{"formula": "BaZrO3", "sg": "I4/mcm", "xc": "HSEsol", "calculated energy band gap [eV]": 4.74, "lab value": "BaZrO3 (Pm-3m): band gap 5.1 eV (powder, UV-vis diffuse reflectance)"}
{"formula": "LiRhAl2", "sg": "Cmme", "xc": "r2SCAN", "compression modulus [GPa]": 127}
{"formula": "HfTaC₂ (101̄4)", "sg": "No. 166", "case": "slab: large", "xc": "BEEF-vdW, on RPBE's structures", "ΔE_ads of H* (DFT, BEEF-vdW) [eV]": 0.15}
{"formula": "MoGa3Al", "sg": "R-3m", "xc": "r2SCAN", "mass per unit volume [g/cm³]": 5.53, "energy above the lowest-energy combination of other phases [meV/atom]": 62, "atomisation energy per atom [eV per atom]": 3.70, "electronic density of states at the Fermi level N(E_F) [per eV per atom]": 0.03}
{"formula": "CsAgPaAsSe2", "sg": "Cmcm", "xc": "r2SCAN", "net spin moment [μ_B/atom]": 0.00}
{"formula": "K₄ZnPdS₄", "sg": "No. 49", "xc": "r2SCAN", "mass per unit volume [g/cm³]": 2.95, "energy above the lowest-energy combination of other phases [meV/atom]": 101, "atomisation energy per atom [eV per atom]": 3.15}
{"formula": "CeAl₂N₃", "sg": "No. 36", "xc": "r2SCANh", "cell volume per atom [Å3/atom]": 12.9}
{"formula": "B2 MnNi (210)", "sg": "No. 221", "xc": "r2SCAN", "surface energy σ [J/m²]": 2.21}
{"formula": "Sc₂TaRe₃", "sg": "No. 166", "xc": "r2SCAN", "cell volume per atom [Å3/atom]": 17.9}
{"formula": "ScZrBi₂", "sg": "No. 166", "xc": "r2SCAN+rVV10", "mass per unit volume [g/cm³]": 8.68, "energy above the lowest-energy combination of other phases [meV/atom]": 92, "atomisation energy per atom [eV per atom]": 4.42, "electronic density of states at the Fermi level N(E_F) [per eV per atom]": 0.63}
{"formula": "LiBaLaWO₆", "sg": "No. 7", "xc": "HSE06", "cell volume per atom [Å3/atom]": 13.2}
{"formula": "HgTi₂O₅", "sg": "No. 63", "xc": "r2SCAN", "heat of formation [eV per atom]": -2.50}
{"formula": "TiSi₂O₆", "sg": "No. 5", "case": "Heᵢ defect", "xc": "r2SCAN", "binding energy E_b of one inserted He atom [eV]": -0.33, "partial atomic volume of a single added He atom [Å^3]": 9.0, "difference in total cell magnetic moment (with minus without one interstitial He atom) [Bohr magnetons]": 0.00}
{"formula": "Al₃WMo₄O₂₀", "sg": "No. 2", "xc": "r2SCAN+U", "heat of formation [eV per atom]": -2.19}
{"formula": "Tl₄Y₇UCl₂₈", "sg": "No. 1", "case": "gap: HSE06, wavelength: 589, thickness: 500", "xc": "r2SCAN+rVV10 with independent particles and HSE06's gap, at 589 nm", "sub-direct-gap refractive index n(589 nm)": 1.90, "birefringence Δn at 589 nm for a photon energy below the direct gap": 0.059}
{"formula": "CsRb₂SeF (010)", "sg": "No. 33", "xc": "r2SCAN", "remark": "perhaps lowered by a distortion", "surface energy σ [J/m²]": 0.20}